First-principles data

formula; symmetry; system; experimental value; functional; remark; result
zinc-blende CdTe; F-43m; +2.4% biaxial strain in the (001) plane; unstrained CdTe (F-43m): band gap 1.5 eV (single crystal, 300 K, photoacoustic absorption edge); B3LYP; -; theoretical band-gap energy 1.4 eV
Sn3Ta3C4Ge2; P3m1; -; -; PET-OMat-S (machine-learned potential); doubtful: it includes the strain energy of another functional's geometry; formation enthalpy 0.5 eV per atom
SnGe2SiO8; C2/m; -1% biaxial strain in the (001) plane; -; PBEsol+D3; -; CBM effective mass 0.26 m_0
AsNbPTa; Imm2; uniaxially strained by +2% along [100]; -; PW91; -; Fermi velocity averaged over the Fermi surface 3.139 10⁵ m/s
Ni6O12W; R-3; -; -; PBE+U; -; maximum atom-resolved spin moment 1.510 μ_B
Co2Mg11; I-43m; -; -; SevenNet-l3i5 (machine-learned potential); -; lowest ω_opt(Γ) (< 0 if imaginary) 69.90 cm⁻¹
B4CeCo6Y; P6/mmm; (0001) biaxial strain, ε = -3%; -; DFT (PBEsol); -; "electronic density of states near the Fermi level (within about 0.4 eV) 0.560 states/eV per atom; ⟨σ∥⟩ (tension positive) -11.71 GPa"
Al3GaSb2As2; Fmm2; +0.8% biaxial strain in the (001) plane; -; DFT (PBE); -; "lattice parameter a 8.519 Å; unit cell dimension b 8.534 Å; lattice constant c 11.89 Å; ρ 4.179 g cm⁻³; average nearest-neighbor distance 2.566 Å; shortest As–neighbor distance in the first coordination shell 2.532 Å"
OSiZr; P4/nmm; -; -; DFT (PBEsol); -; K0 186 GPa
C5GeSi5Sn; R3; (0001) biaxial strain, ε = +2%; -; PET-OMAD-S (machine-learned potential); -; V/N 13 Å³ per atom
Ba3MnSb3; Cmce; -; -; DFT (PBE); -; net magnetization 0.6 μB/atom
CuO; -; atomically thin sheet; -; DFT (PBE); -; electronic density of states near the Fermi level (within about 0.4 eV) 0.439 states/eV per atom